Computed values

Formula  Space group  Case  expt.  Theory  Remark  Result
Sc2F3Br3  R3, No. 146  -  -  PBE+D3(BJ)  -  lowest optical phonon frequency at Γ (imaginary shown as negative) 57.60 cm^-1; average electronic part of the relative permittivity 3.304; polarization-averaged long-wavelength refractive index 1.818; double refraction (ne − no) -0.301
ordered Cd0.75Zn0.25S  P-43m, No. 215  4.5 GPa  -  LDA  -  theoretical energy band gap 1.32 eV
MgZnSeTe  R3m, No. 160  -  -  PBEsol  -  formation energy from the elements -0.61 eV/atom
Bi4Sb2Te9  C2/m, No. 12  -  -  PET-OMat-S+D3(BJ) (machine-learned potential)  -  formation energy from the elements -0.19 eV/atom
ScN (scandium nitride)  Fm-3m, No. 225  uniaxial strain ε = -1% along [111]  unstrained ScN (Fm-3m): volume = 11.46 Å³/atom (diffraction)  LDA  -  V/N 10.8 Å^3/atom
Pb7S4Se3  R-3m, No. 166  R-3m site ordering, fraction of unlike pairs = 14%  -  PET-OMat-S (machine-learned potential)  -  formation energy from the elements -0.56 eV/atom
Ni2MnIn  Pm-3m, No. 221  -  -  PBE  -  mass density 8.539 g/cm³; mean nearest-neighbor separation 2.541 Å; a-axis lattice constant 6.067 Å
BiSb3Te6  -  sheet, +2% biaxial strain in its plane  -  PBE  -  mean nearest-neighbor separation 3.052 Å; height difference Δz between the highest and lowest atoms 7.321 Å; minimum first-shell distance around Bi 3.110 Å; longest center-to-vertex distance in the Bi coordination polyhedron 3.249 Å
ScTaO4 (scandium tantalate)  P21/c, No. 14  -  -  AM05  -  electron band mass 0.65 m_e
cubic strontium titanate  -  +1.6% [111] uniaxial strain, lateral dimensions fixed  -  rigid-ion Morse (force field)  -  lowest optical phonon frequency at Γ (imaginary shown as negative) 155.2 cm^-1
low cristobalite (silica)  -  shear strain of +1.5% between the [110] and [001] directions  unstrained SiO2 (amorphous, fused silica): band gap = 9.0 eV (298 K)  r²SCANh  -  theoretical energy band gap 7.14 eV
CsRbPb2Cl6  P4/mmm, No. 123  -  -  PW91  -  theoretical energy band gap 1.94 eV
VGeSi  Fdd2, No. 43  -  -  PET-OMat-S (machine-learned potential)  -  V/N 13.8 Å^3/atom
Ba2SrHfTi2O9  Cmmm  +1% biaxial strain in the (001) plane  -  PBE  -  strain energy Es 2.508 meV/atom; average in-plane normal stress (+ tensile, − compressive) 3.149 GPa
InS (indium monosulfide)  C2/m, No. 12  -  -  vdW-DF-cx  -  lowest optical phonon frequency at Γ (imaginary shown as negative) 39.64 cm^-1
ordered Cd0.5Hg0.5Se  P-4m2, No. 115  -1% equibiaxial strain in (001)  -  PBEsol  without LO-TO splitting  highest Γ-point phonon frequency 181 cm^-1